{"formula": "Al2Cu", "sg": "P-3m1", "case": "+1% uniaxial strain along [1-100]", "xc": "PET-MAD-S 1.6 (machine-learned potential)", "lowest optical phonon at the zone centre (negative if imaginary) [cm⁻¹]": 155.7}
{"formula": "Pb5STe4", "sg": "I4/mmm", "case": "+3% uniaxial strain along [100]", "xc": "DFT (PBE)", "volume [Å³ per atom]": 34.2}
{"formula": "orthorhombic FeCoNi2B4", "sg": "No. 25", "xc": "rSCAN", "density of states within about 0.2 eV of the Fermi level [states/eV per atom]": 0.336, "spin polarisation near the Fermi level [%]": 5.20, "largest spin moment on one atom [μB]": 1.712}
{"formula": "Ni2AgIn", "sg": "P-6m2", "xc": "DFT (PBEsol)", "density of states within about 0.4 eV of the Fermi level [states/eV per atom]": 0.734}
{"formula": "monoclinic Pb4SnS2Te3", "sg": "No. 12", "case": "+1% biaxial strain in the (001) plane", "xc": "DFT (PBEsol)", "lattice constant a [Å]": 13.97, "lattice constant b [Å]": 6.298, "lattice constant c [Å]": 9.754, "density [g/cm³]": 7.646, "mean distance to the nearest neighbour [Å]": 2.989, "shortest distance from Te to its first shell of neighbours [Å]": 3.119}
{"formula": "CuZr", "sg": "Pm-3m", "xc": "revPBE", "volume [Å³ per atom]": 17.8}
{"formula": "hexagonal yttrium mononitride (YN)", "sg": "No. 194", "xc": "MACE-MPA-0 (machine-learned potential)", "shear modulus (Hill average) [GPa]": 49.49, "Young's modulus (Hill average) [GPa]": 128.2, "Poisson's ratio (Hill average)": 0.295}
{"formula": "rock-salt SiC", "sg": "Fm-3m", "xc": "DFT (PBE)", "energy of formation [eV per atom]": 0.47, "measured": "SiC (cubic, beta, F-43m): formation enthalpy = -65.3 kJ/mol, or -0.338 eV/atom (298.15 K)"}
{"formula": "orthorhombic ordered Cd0.5Zn0.5S", "sg": "No. 46", "xc": "HSE06@PBE", "computed band gap [eV]": 2.39}
{"formula": "GaAl2N3", "sg": "Immm", "case": "-0.8% uniaxial strain along [100]", "xc": "r2SCAN meta-GGA", "mean electron mass [electron masses]": 0.39}
{"formula": "Al3PAs2", "sg": "C222", "xc": "PBE+D4", "hole mass (harmonic mean over directions) [m_e]": 0.266}
{"formula": "rhombohedral ordered Ba0.5Sr0.5TiO3", "sg": "No. 160", "case": "-2.4% biaxial strain in the (0001) plane", "xc": "DFT (PBE)", "lattice constant a [Å]": 5.528, "lattice constant c [Å]": 14.10, "density [g/cm³]": 5.561, "mean distance to the nearest neighbour [Å]": 2.057, "shortest distance from Ti to its first shell of neighbours [Å]": 1.886, "longest distance from Ti to its first shell of neighbours [Å]": 1.888}
{"formula": "rhombohedral ordered Si3.5Ge0.5C3", "sg": "No. 160", "case": "at 8 GPa", "xc": "rev-vdW-DF2", "remark": "doubtful: the cell's symmetry or starting geometry may have kept it from a lower structure", "lattice constant a [Å]": 3.059, "lattice constant c [Å]": 57.22, "density [g/cm³]": 3.667, "mean distance to the nearest neighbour [Å]": 1.908, "shortest distance from Ge to its first shell of neighbours [Å]": 2.398, "longest distance from Ge to its first shell of neighbours [Å]": 2.398}
{"formula": "rhombohedral CaSrNF", "sg": "No. 160", "case": "+0.5% biaxial strain in the (0001) plane", "xc": "PET-MAD-S 1.6 (machine-learned potential)", "volume [Å³ per atom]": 17.3}
{"formula": "orthorhombic yttrium niobate (YNbO4)", "sg": "No. 65", "case": "at 5 GPa", "xc": "DFT (PBEsol)", "volume [Å³ per atom]": 12.8, "measured": "YNbO4 (C2/c) at ambient pressure: volume = 12.22 Å³/atom (diffraction)"}
{"formula": "monoclinic ordered WS1.25Se0.75", "sg": "No. 8", "case": "Cm order with 40% unlike pairs", "xc": "PBE+D3(BJ)", "energy relative to the Cm order with 50% unlike pairs [meV/atom]": 2.407}
{"formula": "hexagonal tungsten triselenide (WSe3)", "sg": "No. 191", "xc": "DFT (PBE)", "density of states within about 0.4 eV of the Fermi level [states/eV per atom]": 0.745, "shear modulus (Hill average) [GPa]": 30.09, "Young's modulus (Hill average) [GPa]": 76.80, "elastic constant C11 [GPa]": 118.2, "elastic constant C12 [GPa]": 29.99, "elastic constant C13 [GPa]": 17.10}
{"formula": "hexagonal ordered GaTe0.5Se0.5", "sg": "No. 187", "case": "-2.4% uniaxial strain along [11-20], other dimensions held", "xc": "r2SCAN+rVV10", "computed band gap [eV]": 0.69, "measured": "GaTe0.5Se0.5 (alloy, monoclinic, C2/m): band gap = 1.8 eV (nanostructure, photoluminescence)"}
{"formula": "trigonal WTiSeTe3", "sg": "No. 156", "xc": "rev-vdW-DF2", "volume [Å³ per atom]": 25.1}
{"formula": "monoclinic Ti4CN3", "sg": "No. 12", "case": "+1% biaxial strain in the (010) plane", "xc": "MACE-MPA-0 (machine-learned potential)", "volume [Å³ per atom]": 9.8}
{"formula": "tetragonal BaFeSnTe4", "sg": "No. 82", "xc": "PET-OMat-S (machine-learned potential)", "remark": "without LO-TO splitting", "top optical phonon [cm⁻¹]": 197}
{"formula": "tetragonal Sc6CdB2Sb", "sg": "No. 123", "xc": "PET-OMAD-S (machine-learned potential)", "elastic constant C44 [GPa]": 44.73}
{"formula": "sarcopside-type Ni3P2O8", "xc": "LAK", "computed band gap [eV]": 2.88, "measured": "band gap = 4.74 eV (powder, diffuse reflectance)"}
{"formula": "trigonal Pd6SiGe2", "sg": "No. 143", "xc": "DFT (PBE)", "lattice constant a [Å]": 6.683, "lattice constant c [Å]": 3.535, "density [g/cm³]": 9.858, "mean distance to the nearest neighbour [Å]": 2.503, "shortest distance from Pd to its first shell of neighbours [Å]": 2.446, "longest distance from Pd to its first shell of neighbours [Å]": 3.244}